| formula | space group | case | method | remark | result | observed |
|---|---|---|---|---|---|---|
| Hf2S3Se | Cm, monoclinic | - | CAM-B3LYP | - | theoretical direct band gap 4.527 eV | - |
| IrNi5 | P-62m, hexagonal | - | DFT-HSE06 | doubtful | atomic volume 12.0 Å3/atom | - |
| ZrSnPt2Se8 | P1, triclinic | (001) plane strained biaxially by +2%, remaining dimensions unchanged | GW (G0W0 from r2SCAN) | - | theoretical band gap 1.24 eV | - |
| CrWN2 | Pmm2 | -0.8% biaxial strain in the (001) plane | MACE-MPA-0 (machine-learned potential) | - | ΔE vs. the undeformed cell 2.666 meV atom⁻¹; mean biaxial stress (tension positive) -5.972 GPa | - |
| CmS2 | P21/m | +1.6% uniaxial strain along [001] | DFT-r2SCAN | - | net spin moment 0.00 μ_B/atom | - |
| Cu2Cr2O7 (copper(I) dichromate) | C2/m, monoclinic | - | DFT-r2SCAN | - | atomic volume 12.5 Å3/atom | - |
| Ta3Nb2CrC6 | P3m1, trigonal | - | PET-OMat-S (machine-learned potential) | - | atomic volume 10.9 Å3/atom | - |
| BaCaMnO4 | I4mm | +1.5% uniaxial strain along [001], other dimensions held | DFT-HSE06 | - | average nearest-neighbor distance ⟨d_NN⟩ 2.079 angstrom; minimum first-shell coordination distance d_min of Ca 2.435 angstrom; longest Ca–X distance (X = first-shell neighbor) 2.990 angstrom | - |
| CaPb3 | Pm-3m, cubic | - | DFT-r2SCAN | without LO-TO splitting | highest-frequency Γ mode without LO–TO splitting 149 cm⁻¹ | - |
| K2InBiBr6 | R3, rhombohedral | - | DFT-PBEsol | - | C13 13.72 GPa; C33 17.07 GPa; C44 7.64 GPa; Voigt-Reuss-Hill Poisson ratio ν_VRH 0.368; longitudinal wave speed c_L in a polycrystal 2.402 km s⁻¹; transverse acoustic velocity v_T in polycrystalline form 1.099 km s⁻¹ | - |
| MnZnF4 | P21212, orthorhombic | - | DFT-HSE06 | - | atomic volume 12.3 Å3/atom | - |
| CIN | R3m, rhombohedral | - | HSE06+BSE | - | E_B of the lowest-lying direct exciton 2.106 eV; photon energy of the first optically allowed exciton resonance 3.751 eV; refractive index n at 589 nm with electron-hole interaction 1.958 | - |
| Au2AlGaO4 | R-3m, rhombohedral | - | DFT-PBEsol | - | formation energy from the elements -1.57 eV atom⁻¹ | - |
| Cd2CuC10N4O8H14Cl4 | P-1, triclinic | - | r2SCAN+rVV10 | - | atomic volume 11.9 Å3/atom | volume = 12.39 Å³/atom (190 K, diffraction) |
| WMoSeTe3 | P-6m2, hexagonal | - | r2SCAN+rVV10 | - | atomic volume 24.4 Å3/atom | - |
| In4PSb3 | R3m, rhombohedral | -2.25% strain applied along the [0001] axis | DFT-PBEsol | - | density of states within about 0.2 eV of the Fermi energy 0.059 states/eV per atom; ΔE vs. the undeformed cell 3.822 meV atom⁻¹; axial stress under uniaxial loading (tensile positive) -1.649 GPa | - |
| COSe | R3m, rhombohedral | +3% biaxial strain parallel to (10-10) | rVV10 | without LO-TO splitting | highest-frequency Γ mode without LO–TO splitting 1914 cm⁻¹ | - |
| Ta6MoW4Ni | Imm2, orthorhombic | - | DFT-HSE06 | - | theoretical band gap 0.00 eV | - |
| AlTaNb2W4 | C2/m | - | RPA@r2SCAN | - | formation energy from the elements -0.03 eV atom⁻¹ | - |
| RbLiGeF6 | P312 | - | PET-MAD-S 1.6 (machine-learned potential) | - | formation energy from the elements -2.99 eV atom⁻¹ | - |
| Ti2PSb | P63/mmc | - | PET-OMat-S (machine-learned potential) | - | atomic volume 18.1 Å3/atom | - |
| SrMnTeO6 | P312, trigonal | - | DFT-PBEsol | - | net spin moment 0.33 μ_B/atom | - |
| Si20H46N2O2Zn2 | P-1, triclinic | - | HSE06+D3 | - | theoretical direct band gap 4.271 eV | - |
| Ag8Al3Ga3 | Pm, monoclinic | Pm-ordered, unlike-pair fraction 67% | DFT-HSE06 | doubtful: it includes the strain energy of another functional's geometry | formation energy from the elements -0.01 eV atom⁻¹ | - |
| In4GaSb2As3 | Cm | - | DFT-r2SCAN | - | density ρ 5.551 g/cm³; average nearest-neighbor distance ⟨d_NN⟩ 2.613 angstrom; lattice parameter a 22.76 angstrom; cell length b 4.387 angstrom; c-axis lattice parameter 6.206 angstrom; lattice angle β of the conventional cell 105.7 ° | - |
| Sc3TiSn2N2 | P3m1 | - | DFT-HSE06 | - | density of states within about 0.2 eV of the Fermi energy 0.309 states/eV per atom | - |
| Hf2ZrTiSi4 | Pm | - | DFT-PBEsol | - | formation energy from the elements -0.90 eV atom⁻¹ | - |
| Ta2MoAl7Co | Cm, monoclinic | - | DFT-r2SCAN | - | density of states within about 0.4 eV of the Fermi energy 0.384 states/eV per atom; Hill shear modulus 86.40 GPa; Young's modulus (Voigt–Reuss–Hill average) 218.1 GPa; Voigt-Reuss-Hill Poisson ratio ν_VRH 0.262; longitudinal wave speed c_L in a polycrystal 6.152 km s⁻¹; transverse acoustic velocity v_T in polycrystalline form 3.493 km s⁻¹ | - |
| ZrPo | P63/mmc, hexagonal | +0.5% strain applied along the [1-100] axis | DFT (LDA) | - | theoretical band gap 0.00 eV | - |
| LuInOSe2 | P4/nmm | - | DFT-PBEsol | - | formation energy from the elements -1.74 eV atom⁻¹ | - |
| NbNi4 | R-3m | - | DFT-r2SCAN | - | C13 116.6 GPa; C33 350.9 GPa; C44 70.06 GPa; maximum local spin moment 0.826 μB; Voigt-Reuss-Hill Poisson ratio ν_VRH 0.373; longitudinal wave speed c_L in a polycrystal 5.383 km s⁻¹ | - |
| NbVInC | P-3m1 | - | DFT-HSE06 | - | bulk elastic modulus 164 GPa | - |